Simulation summary

Formula; Space group; Method; Remark; Result; expt.
Li2FeF4; I4/mmm; r2SCAN+U; the magnetic order is undecided; "largest atomic moment 3.40 μB; magnetisation 0.00 T"; -
AuPtLa; P-62m, no. 189; r2SCAN meta-GGA; -; formation energy -1.04 eV per atom; -
Be4Al5V3O16; Pm; r2SCAN+U; -; "shear modulus 142 GPa; Young's modulus 353 GPa"; -
SiI4 (tetraiodosilane); I-42m, no. 121; r2SCAN meta-GGA; -; bulk modulus 3 GPa; -
Ni3Fe3Sb4; C2/m, no. 12; r2SCAN+rVV10; the magnetic order is undecided; "largest atomic moment 2.92 μB; magnetisation 0.58 T; size of the spin polarisation at Fermi level 10 %; lead of parallel spins over the best other order 0.0 meV per magnetic atom"; -
TlB3O5 (thallium triborate); P212121, no. 19; r2SCAN+rVV10; -; volume 11.8 Å³ per atom; volume = 12.18 Å³/atom (diffraction)
Mn4O8H3; P1, no. 1; r2SCAN+U; -; formation energy -1.69 eV per atom; -
SnAl2ZnO6; P1, no. 1; r2SCAN+rVV10; -; "density 5.40 g/cm³; energy above competing phases 86 meV/atom; cohesive energy 5.54 eV/atom"; -